Simulation summary

Mg2AgAu4 (space group I4/mmm)
functional: hybrid DFT (HSE06)
computed bandgap energy: 0.00 eV

Nb2RuCu (space group Cmmm)
functional: hybrid DFT (HSE06)
computed bandgap energy: 0.00 eV

MgSiO3 (space group R32), at p = 4 GPa
functional: hybrid DFT (HSE06)
computed bandgap energy: 7.41 eV
experiment: MgSiO3 (enstatite, Pbca) at ambient pressure: band gap 8.8 eV (300 K, normal-incidence specular reflectance)

CdS (space group P63mc)
functional: GW (G0W0@HSE06)
computed bandgap energy: 2.40 eV
experiment: CdS (wurtzite, zincblende): band gap 2.42 eV (300 K, direct)

MgRh2In (space group R-3m)
functional: DFT (r2SCAN)
computed bandgap energy: 0.00 eV

NbCoGa2 (space group P4/mmm), keeping the VCoGa2 lattice
functional: DFT (PBEsol)
computed bandgap energy: 0.00 eV

Ti3Cu2 (space group I4/mmm), keeping the Zr3Cu2 lattice
functional: mBEEF
computed bandgap energy: 0.00 eV

Ta2WV (space group P4/mmm)
functional: LAK
computed bandgap energy: 0.00 eV

ordered Sc0.75In0.25N (space group I4/mmm), at p = 4.5 GPa
functional: DD-RSH-CAM
computed bandgap energy: 1.66 eV

ordered LiSn0.5Ge0.5Se1.5S0.5 (space group Cm), biaxial ε∥ = -1.6%, (100) plane
functional: PBE0
computed bandgap energy: 2.92 eV

Na3Ag2AuF6 (space group C2/m), +1.6% (001) biaxial strain, out-of-plane dimension fixed
functional: r2SCANh
computed bandgap energy: 3.22 eV

CaSnO3 (space group R-3)
functional: DD-RSH-CAM
computed bandgap energy: 6.17 eV
experiment: band gap 4.4 eV (powder, optical absorption)

Ba3FeBi2O9 (space group P-3m1), +2.25% shear strain between [11-20] and [1-100]
functional: HISS
computed bandgap energy: 0.00 eV

rock-salt MgO
functional: mTASK
computed bandgap energy: 7.66 eV
experiment: band gap 7.77 eV (rocksalt, 300 K)

Hg2Be3S5 (space group R3m)
functional: evGW0@r2SCAN
computed bandgap energy: 1.98 eV

α-AlF3 (space group R-3c)
functional: HISS+SOC
computed bandgap energy: 11.92 eV
experiment: band gap 11.0 eV (approximate value)